Computed values

When the neutral point defect Va_S (site 7 of 10) in Zr2Sn2PtS10 (P3m1) (45-atom supercell) is calculated with v2-sregTM, the calculated largest eigenvalue gap in the neighborhood of the Fermi level is 0.691 eV and the calculated electronic gap between occupied and empty levels is 0.691 eV.
When Ti3FeIr2 (P4/mmm) is calculated with r2SCAN+rVV10, the mean atomic volume is 14.1 Å^3/atom.
When Ba5P4(001) (Cmce) (16.7 Å thick layer) is calculated with HSE12s, the ionization potential is 2.29 eV.
When LaPd4Al3 (C2/m) is calculated with SevenNet-0 (machine-learned potential), the mean atomic volume is 18.0 Å^3/atom.
We ran LDA on CaLaPTe(11-20) (R3m) (19.5 Å thick layer) (remark: doubtful: it includes the strain energy of another functional's geometry) and found that its surface energy per unit area is 1.04 J/m^2.
We ran HISS on AgInZrTe3(010) (P21/m) (8.2 Å thick layer) and found that its conduction band minimum below the vacuum level is 4.21 eV.
We ran SOGGA on PbCd2HgSe4 (I-42m) and found that its θD^el is 94.82 K.
When MgIr2Sn2(11-20) (P-3m1) (8.9 Å thick layer) is calculated with r2SCAN, the electronic density of states near the Fermi level (within about 0.2 eV) is 0.506 states/eV per atom.
When the neutral point defect B_i in MgHfPt14 (P4/mmm) (32-atom supercell) is calculated with r2SCAN, the displacement d_max of the most displaced host atom is 0.120 angstrom.
When Pt substituting for Ni in SrNi2F6 (P-31m) (1 in 6) is calculated with r2SCAN, the total magnetization of the cell is 8 Bohr magnetons and the largest on-site spin moment is 1.758 Bohr magnetons.
We ran HSE06 on a neutral Ge vacancy (site 2 of 3) in SiGe (C2) (30-atom cell, Ge-rich) (remark: doubtful: it includes the strain energy of another functional's geometry) and found that its formation energy is 3.88 eV.
When Pt2Ag3(001) (I4/mmm) (10.3 Å thick layer) is calculated with PBEsol, the electronic density of states near the Fermi level (within about 0.2 eV) is 0.526 states/eV per atom.
When the point defect Ag_Cd in CdBi2 (I4122) (1 out of 8) is calculated with PET-OMat-S (machine-learned potential), the ΔE_sub is 0.44 eV.
When a neutral Al vacancy in AlB4P3As2 (R3m) (70-atom cell) is calculated with HSE06, the calculated largest eigenvalue gap in the neighborhood of the Fermi level is 0.303 eV and the calculated electronic gap between occupied and empty levels is 0.000 eV.
When Fe6MnCo2 (R-3) is calculated with MS0, the net magnetization is 2.14 μB/atom.
We ran r2SCAN on the neutral point defect Se_Ti (3-fold site) in Ti5B2Se (I4/mcm) (32-atom supercell) and found that its electronic density of states near the Fermi level (within about 0.4 eV) is 0.798 states/eV per atom.
When the point defect F_O (2-fold site) in CaP2O4H4 (C2/c) (1 out of 16) is calculated with rVV10, the total magnetization of the cell is 1 Bohr magnetons and the largest on-site spin moment is 0.121 Bohr magnetons.
We ran PBEsol on RbMgIrCl6 (P312) and found that its formation enthalpy is -1.36 eV/atom.
When the point defect Si_C in Ti2GaC MAX phase (P63/mmc) (x_Si = 25%) is calculated with r2SCAN+D3(BJ), the electronic density of states near the Fermi level (within about 0.4 eV) is 0.503 states/eV per atom.
When the (100) surface of UCuSb2 (P4/nmm) (12.9 Å film) is calculated with PBEsol, the net magnetization is 0.57 μB/atom.
When CaYAuSn (F-43m) is calculated with PET-MAD-S 1.6 (machine-learned potential), the mean atomic volume is 25.9 Å^3/atom.
When ordered TiIn0.8Ga0.2 (P4/mmm) is calculated with r2SCAN+D3(BJ)-ATM, the electronic density of states near the Fermi level (within about 0.2 eV) is 0.687 states/eV per atom.
When Sn4Ge10SiC (P1) is calculated with LDA, the mean atomic volume is 23.4 Å^3/atom.
We ran r2SCAN+D3(BJ) on InTaO4 (C2/m) and found that its mean atomic volume is 14.2 Å^3/atom. Experiment gives InTaO4 (P2/c) a volume of 11.98 Å³/atom (diffraction).